DFT-r2SCAN run on Ruddlesden–Popper Sr₃Ti₂O₇ finished: optical dielectric constant = 4.90, min. optical phonon freq. (Γ point) = 85 1/cm, highest phonon frequency at Γ with the non-analytical term correction = 743 1/cm; vs experiment: electronic permittivity 4.7 (powder, infrared reflectivity fit)
r²SCANh run on Li4Ca2MgSi2N6 (C2/m) finished: optical dielectric constant = 4.28, min. optical phonon freq. (Γ point) = 63 1/cm, highest phonon frequency at Γ with the non-analytical term correction = 946 1/cm
PBE0 run on ordered Sr₀.₇₅Ca₀.₂₅HfO₃ (Pm, #6) finished: optical dielectric constant = 3.86, min. optical phonon freq. (Γ point) = 89 1/cm, highest phonon frequency at Γ with the non-analytical term correction = 812 1/cm
DFT-r2SCAN run on Mg₂WO₅ (Cmcm, #63) finished: optical dielectric constant = 3.86, min. optical phonon freq. (Γ point) = 12 1/cm, highest phonon frequency at Γ with the non-analytical term correction = 916 1/cm
DFT-HSE06 run on ordered Mg₀.₂Cd₀.₈Se (P3m1, #156) finished: optical dielectric constant = 5.59, min. optical phonon freq. (Γ point) = 15 1/cm, highest phonon frequency at Γ with the non-analytical term correction = 310 1/cm
PBEsol+U, on the structure from r²SCAN run on SrFeTeO6 (C2) finished: optical dielectric constant = 5.17
HSEsol run on ZnGeAsP (I2₁2₁2₁, #24) finished: optical dielectric constant = 10.74, min. optical phonon freq. (Γ point) = 86 1/cm, highest phonon frequency at Γ with the non-analytical term correction = 391 1/cm
r²SCANh run on WSb₁₄O₂₄ (P1, #1) finished: optical dielectric constant = 3.84, min. optical phonon freq. (Γ point) = 25 1/cm, highest phonon frequency at Γ with the non-analytical term correction = 996 1/cm